Computed values

[r2SCAN+U] Sr2NiMoO6 [I4/m]: formation energy = -2.49 eV atom⁻¹; vs lab value: formation enthalpy -2418 kJ/mol (powder, 298.15 K, drop solution calorimetry)
[r2SCAN+rVV10] NdSbTe [P4/nmm]: formation energy = -1.38 eV atom⁻¹
[r2SCAN] Hf4ReOs4Sn [R-3m]: calculated electronic band gap = 0.00 eV
[HSE06] KFeO2 [I-42d]: formation energy = -1.78 eV atom⁻¹; vs lab value: KFeO2 (Pbca): formation enthalpy -691 kJ/mol (298 K, thermochemical tables)
[r2SCAN] ThGe [Fm-3m]: net magnetic moment μ = 0.00 μ_B/atom
[PBEsol] LiZn2BO4 [Pc]: volume per atom = 9.3 Å3/atom
[r2SCAN+rVV10] ThI2Br2 [I4_1md]: volume per atom = 36.3 Å3/atom
[PBE0] BaPb2F6 [I4/mmm]: volume per atom = 18.3 Å3/atom
[a study of an altermagnet's splitting in HSE06 (with r2SCAN's k-mesh correction)] NaMoNF3 [Cc]: mean altermagnetic spin-splitting energy calculated with the HSE06 hybrid functional = 0.014 eV
[r2SCAN] Hf3Ta2N3 [I4/mmm]: ρ = 14.53 g/cm³, cohesive energy = 7.59 eV atom⁻¹, density of states at the Fermi level = 0.33 per eV per atom
[r2SCAN] NaCl3 [Pnma]: calculated electronic band gap = 2.93 eV
[r2SCAN+U fit to orders] NaMnCl4 [R-3], transition: Curie: θ_CW (fit to energies of magnetic configurations) = 121 K, magnon bandwidth from energy mapping = 29 meV, magnon stiffness by total-energy mapping analysis = 66 meV Å²
[r2SCAN+rVV10] Cs2TlCuF6 [Fm-3m]: volume per atom = 17.8 Å3/atom
[r2SCAN+rVV10] KYSe2 [R-3m]: volume per atom = 28.6 Å3/atom
[r2SCAN] Ta5Sb4 [I4/m]: modulus of elasticity in shear = 59 GPa, Young's modulus = 150 GPa
[PBE] PdCr2O6 [P4_2/mnm]: modulus of elasticity in shear = 98 GPa, Young's modulus = 257 GPa
[HSE06] CsK2As7 [R3]: calculated electronic band gap = 2.20 eV
[r2SCAN] Ca7FeTe8 [P3m1]: net magnetic moment μ = 0.00 μ_B/atom
[PBE] A15 Nb3Ga [Pm-3n]: formation energy = -0.19 eV atom⁻¹
[r2SCAN+U] Ra2MnSiO6 [Pmc2_1]: maximum local magnetic moment = 2.49 μB, saturation magnetization = 0.00 T, energy of the lowest non-ferromagnetic order relative to the ferromagnetic state = -127 meV per magnetic atom
[r2SCAN] CsCl2 [I4/mmm]: net magnetic moment μ = 0.00 μ_B/atom
[r2SCAN] Li2FeOSe [I4/mmm]: formation energy = -1.41 eV atom⁻¹
[r2SCAN+U] Co19O20 [P1]: maximum local magnetic moment = 2.71 μB, saturation magnetization = 0.22 T, energy of the lowest non-ferromagnetic order relative to the ferromagnetic state = -90 meV per magnetic atom
[r2SCAN] Mn5Fe4Al3 [C2/m]: volume per atom = 13.5 Å3/atom
[PBEsol] Li2Cu5S5 [P3m1]: formation energy = -0.47 eV atom⁻¹
[r2SCAN] ZrOsAs [P-62m]: formation energy = -0.72 eV atom⁻¹
[r2SCAN+U] Li2FeF6 [P4_2/mnm]: ρ = 3.25 g/cm³, energy above the convex hull of competing phases = -4 meV/atom
[r2SCAN+U] CrTi2O5 [Cmmm]: formation energy = -2.87 eV atom⁻¹
[r2SCAN+rVV10] CoAlO2(OH)2 [Pmn2_1]: volume per atom = 7.9 Å3/atom
[HSE06] LaAc3Fe4O12 [Im-3m]: net magnetic moment μ = 0.00 μ_B/atom
[r2SCAN+rVV10] BeAlAsTe [Pca2_1]: volume per atom = 22.6 Å3/atom
[r2SCAN+rVV10] KCuHfTe2S [Cmcm]: formation energy = -1.07 eV atom⁻¹